Simulation summary

Q: What does r2SCAN give for Ge substituting for Al in wurtzite AlN (P63mc) (1 in 18)?
A: The lattice constant a is 3.112 Å, the lattice constant c is 5.034 Å, the mean distance from the doped site to its 4 nearest neighbours is 2.037 Å and the change in volume per atom is 1.661 %.

Task: estimate the PBE result for TiBrCl (No. 129).
Answer: lattice constant a 4.579 Å, lattice constant c 6.455 Å, density 4.005 g/cm³, mean distance to the nearest neighbour 2.790 Å and shortest distance between two atoms 2.766 Å

Q: What does PBE+D3(BJ) give for HfTiS2Se2 (No. 6)?
A: The lattice constant a is 5.825 Å, the lattice constant b is 3.544 Å, the lattice constant c is 6.137 Å, the density is 5.878 g/cm³, the mean distance to the nearest neighbour is 2.491 Å and the mean distance from Ti to its 6 nearest neighbours is 2.504 Å.

Task: estimate the PBEsol result for Ga_Sn (site 3 of 4) in SnSi2 (No. 8) (substituted fraction x = 1/12).
Answer: lattice constant a 15.15 Å, lattice constant b 4.035 Å, lattice constant c 9.788 Å, mean distance from the doped site to its 4 nearest neighbours 2.461 Å and change in volume per atom -1.347 %

Task: estimate the PBE+D3(BJ) result for Mg_In in InGaSSe (No. 160) (substituted fraction x = 1/7).
Answer: lattice constant a 3.821 Å, lattice constant c 23.68 Å, mean distance from the doped site to its 4 nearest neighbours 2.552 Å and change in volume per atom -1.057 %

Q: What does PBEsol give for Pb_Al (site 2 of 2) in In3Al2NAs4 (No. 8) (substituted fraction x = 1/6)?
A: The lattice constant a is 7.044 Å, the lattice constant b is 4.065 Å, the lattice constant c is 16.89 Å, the mean distance from the doped site to its 4 nearest neighbours is 2.726 Å and the change in volume per atom is 2.596 %.

Q: What does PBEsol give for W substituting for Ta (site 1 of 2) in LaYTa2O8 (P2) (1 in 4)?
A: The lattice constant a is 5.189 Å, the lattice constant b is 5.539 Å, the lattice constant c is 5.388 Å, the mean distance from the doped site to its 6 nearest neighbours is 2.009 Å and the change in volume per atom is -0.251 %.

Task: estimate the PBEsol result for In6SbAs4P (No. 8).
Answer: lattice constant a 7.479 Å, lattice constant b 12.95 Å, lattice constant c 7.108 Å, density 5.505 g/cm³, mean distance to the nearest neighbour 2.614 Å and β of the conventional cell 90.00 °

Q: What does PBEsol give for GaIn3O6 (No. 146)?
A: The lattice constant a is 5.392 Å, the lattice constant c is 14.23 Å, the density is 7.092 g/cm³, the mean distance to the nearest neighbour is 2.050 Å and the mean distance from In to its 6 nearest neighbours is 2.193 Å.

Q: What does PBEsol give for Au_Cd (site 1 of 3) in Cd3HgSe4 (No. 156) (substituted fraction x = 1/12)?
A: The lattice constant a is 4.295 Å, the lattice constant c is 14.12 Å, the mean distance from the doped site to its 4 nearest neighbours is 2.562 Å and the change in volume per atom is -0.863 %.

Task: estimate the r2SCAN result for Sb substituting for Ge (next to 6 Pd and 3 Ti) in TiPdGe (P-62m) (1 in 9).
Answer: lattice constant a 6.619 Å, lattice constant c 3.774 Å, mean distance from the doped site to its 9 nearest neighbours 2.700 Å and change in volume per atom 2.149 %

Task: estimate the PBE result for Na3Ag2Cl5 (No. 166).
Answer: lattice constant a 4.031 Å, lattice constant c 48.24 Å, density 3.389 g/cm³, mean distance to the nearest neighbour 2.822 Å and shortest distance between two atoms 2.810 Å

Task: estimate the PBEsol result for Mn2OS (No. 166) (remark: not the ground state).
Answer: lattice constant a 3.238 Å and lattice constant c 16.18 Å

Task: estimate the r2SCAN result for orthorhombic PtSi.
Answer: lattice constant a 5.621 Å, lattice constant b 3.614 Å and lattice constant c 5.946 Å
In the lab, it shows a = 5.595, b = 3.603, c = 5.932 Å (diffraction, on the paper's own axes).

Q: What does PBEsol give for As_Si (next to 4 Hf and 4 Si) in HfSi2 (No. 15) (substituted fraction x = 1/20)?
A: The lattice constant a is 3.667 Å, the lattice constant b is 14.38 Å, the lattice constant c is 3.642 Å, the mean distance from the doped site to its 8 nearest neighbours is 2.713 Å and the change in volume per atom is 0.691 %.

Task: estimate the PBEsol result for PdSeS (No. 14).
Answer: lattice constant a 5.606 Å, lattice constant b 5.698 Å, lattice constant c 7.414 Å, density 6.100 g/cm³, mean distance to the nearest neighbour 2.280 Å and β of the conventional cell 91.27 °

Task: estimate the PBEsol result for Ba2ZrTiO6 (No. 38).
Answer: lattice constant a 8.063 Å, lattice constant b 5.832 Å and lattice constant c 5.869 Å

Q: What does PBEsol give for TaP4 (No. 15)?
A: The lattice constant a is 5.350 Å, the lattice constant b is 11.42 Å, the lattice constant c is 5.911 Å, the density is 5.983 g/cm³, the mean distance to the nearest neighbour is 2.260 Å and the β of the conventional cell is 110.4 °.

Task: estimate the PBEsol result for Zr_Hf (site 2 of 2) in HfTaN2 (No. 38) (dopant: Zr, 8.33%).
Answer: lattice constant a 5.480 Å, lattice constant b 9.087 Å, lattice constant c 5.251 Å, mean distance from the doped site to its 6 nearest neighbours 2.249 Å and change in volume per atom 0.117 %

Task: estimate the LDA result for GaP.
Answer: lattice constant a 5.395 Å
As measured, it has a = 5.45 Å (zincblende, table headed low temperature).

Task: estimate the PBEsol result for N substituting for O (next to 1 Fe and 1 Ta) in Ba2FeTaO6 (P4/mmm) (8.33% N).
Answer: lattice constant a 4.020 Å, lattice constant c 8.031 Å, mean distance from the doped site to its 2 nearest neighbours 1.907 Å and change in volume per atom -2.167 %

Task: estimate the r2SCAN result for P_Se (site 1 of 2) in Pb5SSe4 (No. 71) (dopant: P, 12.5%).
Answer: lattice constant a 4.293 Å, lattice constant b 6.095 Å, lattice constant c 21.65 Å, mean distance from the doped site to its 6 nearest neighbours 2.932 Å and change in volume per atom -2.090 %

Q: What does PBEsol give for Rh_Fe in löllingite (FeAs2) (substituted fraction x = 1/8)?
A: The lattice constant a is 5.261 Å, the lattice constant b is 5.935 Å, the lattice constant c is 2.872 Å, the mean distance from the doped site to its 6 nearest neighbours is 2.436 Å and the change in volume per atom is 1.955 %.

Q: What does PBEsol give for Nb substituting for Mo in WMoC2 (Pmm2) (25% Nb)?
A: The lattice constant a is 2.824 Å, the lattice constant b is 2.908 Å, the lattice constant c is 5.045 Å, the mean distance from the doped site to its 6 nearest neighbours is 2.225 Å and the change in volume per atom is 1.334 %.

Task: estimate the PBE result for Co2AlO4 (Imma).
Answer: lattice constant a 5.736 Å, lattice constant b 5.756 Å and lattice constant c 8.133 Å

Task: estimate the PBEsol result for Lu2ScAlO6 (No. 146).
Answer: lattice constant a 5.363 Å, lattice constant c 14.05 Å, density 7.372 g/cm³, mean distance to the nearest neighbour 2.007 Å and mean distance from Lu to its 6 nearest neighbours 2.218 Å

Q: What does PBE give for Zr substituting for In in InHF2 (P4/mmm) (1 in 8)?
A: The lattice constant a is 4.294 Å, the lattice constant c is 3.769 Å, the mean distance from the doped site to its 2 nearest neighbours is 1.985 Å and the change in volume per atom is 3.936 %.

Q: What does PBEsol give for F substituting for O (3-fold site) in SnSiO4 (Cmmm) (1 in 16)?
A: The lattice constant a is 6.461 Å, the lattice constant b is 6.479 Å, the lattice constant c is 2.937 Å, the mean distance from the doped site to its nearest neighbour is 1.739 Å and the change in volume per atom is 3.107 %.

Task: estimate the PBEsol result for As_S in Na3AuS2 (No. 167) (dopant: As, 12.5%).
Answer: lattice constant a 7.653 Å, lattice constant c 16.63 Å, mean distance from the doped site to its nearest neighbour 2.365 Å and change in volume per atom 1.900 %

Task: estimate the r2SCAN result for HfZr2CN2 (No. 156).
Answer: lattice constant a 3.259 Å and lattice constant c 7.968 Å

Q: What does r2SCAN give for Se_P in GaAlPAs (No. 25) (dopant: Se, 12.5%)?
A: The lattice constant a is 3.984 Å, the lattice constant b is 3.937 Å, the lattice constant c is 5.557 Å, the mean distance from the doped site to its 4 nearest neighbours is 2.550 Å and the change in volume per atom is 1.123 %.

Q: What does PBE give for HfZr3Au6In6 (No. 121)?
A: The lattice constant a is 6.093 Å and the lattice constant c is 17.64 Å.